When 2H-AlP (uniaxial strain ε = +2% along [1-100]) is calculated with GFN1-xTB (tight binding), the volume is 21.7 Å³ per atom.
We ran LDA on Zr3C2 (P6_3/mmc) and found that its density of states within about 0.2 eV of the Fermi level is 0.253 states/eV per atom.
When ordered Hf0.5Zr0.5O2 (Cmmm) (-1.5% isotropic strain within the (001) plane) is calculated with PBEsol, the lattice constant a is 6.725 Å, the lattice constant b is 6.739 Å, the lattice constant c is 3.253 Å, the density is 7.517 g/cm³, the mean distance to the nearest neighbour is 2.061 Å and the shortest distance from Hf to its first shell of neighbours is 2.048 Å.
When InVO4 (I4_1/a) (+1.5% [110] uniaxial strain, lateral dimensions fixed) is calculated with PBEsol, the calculated smallest direct gap is 1.636 eV.
We ran SevenNet-l3i5 (machine-learned potential) on MoCoIr (Imma) and found that its lowest optical phonon at the zone centre (negative if imaginary) is -96.32 cm⁻¹.
We ran PBEsol on In2MnFeO6 (P-6m2) ((0001) in-plane biaxial strain of +3%, no out-of-plane cell relaxation) and found that its calculated band gap is 0.00 eV.
When Ag3Au3GaSb (R3m) (at the lattice parameters of Ag3Cu3GaSb) is calculated with PBEsol, the calculated band gap is 0.00 eV.
We ran PBEsol on Ga2Al2P3As (Pm) (uniaxial strain ε = +2.4% along [100]) and found that its longest distance from Ga to its first shell of neighbours is 2.455 Å and its mean transverse strain is -0.570 %.
When PbSiN2 (P3m1) (-1% isotropic strain within the (0001) plane) is calculated with HSE06@PBE, the calculated smallest direct gap is 1.823 eV.
We ran PBE on KBa4P3O (I4/mcm) and found that its energy of formation is -1.31 eV per atom.
When Pb3SSe2 (C2/m) is calculated with SevenNet-0 (machine-learned potential), the volume is 29.1 Å³ per atom.
When wurtzite AlN (P6_3mc) (-2% isotropic strain within the (0001) plane) is calculated with PBE, the volume is 10.4 Å³ per atom. As measured, unstrained AlN (P63mc) has a volume of 10.43 Å³/atom (diffraction).
When AgI (Pm-3m) is calculated with PBE (remark: doubtful), the density of states within about 0.2 eV of the Fermi level is 0.031 states/eV per atom.
We ran PBEsol on PtCo3Ge2Si2 (Amm2) and found that its net moment is 0.18 μB per atom.
We ran WC on Li2SeO3 (Cc) (remark: doubtful: it includes the strain energy of another functional's geometry) and found that its energy of formation is -1.53 eV per atom. Experimentally, Li2SeO3 (phase not stated) has a formation enthalpy of -1031.8 kJ/mol (298 K, solution calorimetry).
When CsCdBr3 (P63/mmc) is calculated with PBEsol, the lowest optical phonon at the zone centre (negative if imaginary) is 20.50 cm⁻¹, the mean electronic relative permittivity is 3.568, the long-wavelength refractive index (mean over directions) is 1.889 and the birefringence (extraordinary less ordinary index) is 0.048. Experimentally, it has a refractive index of 1.76 (at 1000 nm, quoted in a review table).
We ran PBEsol on BaSrTiHfO6 (I-4) (-1% isotropic strain within the (110) plane) and found that its volume is 12.8 Å³ per atom.
We ran PBEsol on CoCuGaSb (Pmc2_1) (+1% isotropic strain within the (001) plane) and found that its density of states within about 0.2 eV of the Fermi level is 0.344 states/eV per atom, its energy relative to the unstrained cell is 1.038 meV/atom and its mean in-plane stress, positive in tension is 1.020 GPa.
When NbTi3C4 (Pmmm) is calculated with AM05 (remark: doubtful: the k-mesh, or the interpolation on it, may be too coarse), the density of states within about 0.2 eV of the Fermi level is 0.243 states/eV per atom.
When In2GaAlN4 (Pm) is calculated with PBE, the hole mass (harmonic mean over directions) is 0.263 m_e.
When TiPtSe4 (P-3m1) (-1% biaxial strain in the (0001) plane) is calculated with rev-vdW-DF2, the strain normal to the (0001) plane is 1.201 %.
We ran PBE on Mg4S2SeTe (P3m1) (-4.5% isotropic strain within the (0001) plane) (remark: without LO-TO splitting) and found that its top optical phonon is 398 cm⁻¹.
When BaCd2V2O8 (R-3) is calculated with PBE+U, the net moment is 0.00 μB per atom.
When Ba3SrCo4O12 (Pm) (NM calculation) is calculated with PBE (remark: doubtful), the density of states within about 0.4 eV of the Fermi level is 0.688 states/eV per atom.
When antifluorite Mg2Ge (at a pressure of 3 GPa) is calculated with r²SCAN, the mean electron mass is 0.24 electron masses. Experiment gives Mg2Ge (CaF2 type, Fm-3m) at ambient pressure an electron mass of 0.18 m_e (lowest conduction subband at X).
When InGaS2 (R3m) is calculated with r2SCAN+D3(BJ), the elastic constant C33 is 56.86 GPa, the elastic constant C44 is 13.24 GPa and the Poisson's ratio (Hill average) is 0.247.
We ran WC on Pt2GaSb (Pmn21) (+2.4% biaxial strain in the (001) plane, other dimensions held) and found that its calculated band gap is 0.00 eV.
We ran PBEsol on CaAl2TiO6 (P4/mmm) and found that its mean electron mass is 0.86 electron masses.
We ran rSCAN on SiGe15 (P3m1) and found that its calculated smallest direct gap is 0.251 eV.
We ran SevenNet-l3i5+D3(BJ) (machine-learned potential) on Sn2Pt2S7Se (Cm) (uniaxial strain ε = -1.5% along [100]) and found that its energy relative to the unstrained cell is 0.424 meV/atom and its uniaxial stress, positive in tension is -0.458 GPa.
We ran PBEsol on ZnGeN2 (R-3m) and found that its mean electron mass is 0.43 electron masses.
When TaWCr2P4 (Amm2) is calculated with r²SCAN, the density is 8.980 g/cm³, the mean distance to the nearest neighbour is 2.375 Å, the lattice constant a is 3.164 Å, the lattice constant b is 6.261 Å, the lattice constant c is 11.06 Å and the mean distance from the Cr site to its 6 nearest neighbours is 2.367 Å.